formula & symmetry & case & observed & theory & remark & ionization energy [eV] \\
\hline
rhombohedral WS2 & - & 2D form, 1L nanosheet & WS2 (R3m): ionisation energy = 5.74 eV (film, 1 layer) & LDA & - & 5.93 \\
Na2ReI3Br3 & - & sheet & - & PBE & - & 6.06 \\
Pb3GeS4 & - & 2D form & - & LDA & doubtful & 4.31 \\
monoclinic CdBiS2Br (100) & C2/m & 13.3 Å thick & - & r²SCAN & - & 5.36 \\
Sb2Te3 & - & 2D form & - & HSE06 & - & 5.40 \\
t-HfO2 (100) & - & 21.6 Å thick & - & rev-vdW-DF2 & - & 6.06 \\
tetragonal AlB2N3 (100) & I-4m2 & 4.1 Å thick & - & PBEsol+D3 & - & 5.34 \\
monoclinic GaAlSe3 (010) & Cc & 10.3 Å thick & - & PBE & - & 5.96 \\
orthorhombic MoO3 & - & 2D form, 1L nanosheet & MoO3 (Pnma): ionisation energy = 9.5 eV & PBE & - & 8.45 \\
diamond cubic Si (110) & Fd-3m & hydrogen-terminated film, 5.8 Å thick & - & rSCAN & - & 5.05 \\
InAl3As4 & Cm & (010) surface, 6.1 Å film & - & PBEsol & - & 5.39 \\
SnGeSi & C2/m & (001) surface, 5.3 Å film, hydrogen-capped & - & PBEsol & - & 4.92 \\
tetragonal ordered AlP0.2As0.8 (100) & I-4 & 17.8 Å thick & - & r²SCAN & - & 4.94 \\
wurtzite ZnTe (10-10) & - & 14.8 Å thick & ZnTe (phase not stated): ionisation energy = 5.76 eV (photothreshold) & PBE+D3(BJ) & - & 5.06 \\
monoclinic TiGe2O6 (001) & C2 & 17.3 Å thick & - & r²SCAN & - & 8.59 \\
hexagonal PbS (11-20) & P6_3mc & 6.2 Å thick & PbS (Fm-3m): ionisation energy = 5 eV (photoemission threshold) & r²SCAN & - & 5.19 \\
zincblende InP (110) & - & 4.2 Å thick & ionisation energy = 5.69 eV ((110) face, photoelectric threshold) & PBE & - & 5.41 \\
rocksalt AgCl (001) & - & 11.2 Å thick & AgCl (Fm-3m): ionisation energy = 6 eV (photoemission threshold) & PBE0@PBE & - & 7.21 \\
SbPO4 & P21/m & sheet, 2 layers & - & LDA & - & 6.65 \\
Al2SeS & P3m1 & sheet, 2 layers & - & LDA & - & 5.97 \\
rocksalt SrTe (110) & Fm-3m & 7.1 Å thick & - & WC & - & 3.40 \\
trigonal Ga2AlP2Sb (11-20) & P3m1 & 8.0 Å thick & - & PBE+D3 & - & 4.90 \\
Ge2SeTe & P21/m & sheet, 2 layers & - & rev-vdW-DF2 & - & 4.46 \\
monoclinic ordered Ga0.75Al0.25Sb (010) & Cm & 10.8 Å thick & - & PBE+D4 & - & 4.54 \\
3R-MoSe2 & R3m & 2D form, 3-layer slab & - & HSE06 & doubtful & 5.39 \\
zinc-blende GaSb & F-43m & (110) surface, 8.8 Å film & ionisation energy = 4.91 eV ((110) face) & PW91 & - & 4.46 \\
PtS2 & - & neutral S-on-Pt antisite in a sheet, under +2% of biaxial strain in its plane, 36-atom cell & - & PBE & - & 5.60 \\
wurtzite SiGe & P63mc & (10-10) surface, 13.6 Å film, hydrogen-capped & - & HSE06@PBE & doubtful: the k-mesh, or the interpolation on it, may be too coarse & 4.64 \\
orthorhombic SnO & Pnma & 2D form, 4-layer slab & SnO (P4/nmm): ionisation energy = 4.65 eV (film, p-type, measured in air, photoelectron spectroscopy in air) & r2SCAN+rVV10 & - & 5.29 \\
cubic ScN (001) & - & 13.6 Å thick & - & r²SCAN & - & 3.73 \\
rhombohedral CaHfO2F2 (11-20) & R3m & 3.7 Å thick & - & PBE & - & 5.86 \\
LaY3O6 & P3m1 & (11-20) surface, 3.7 Å film & - & r2SCAN+rVV10 & - & 4.66 \\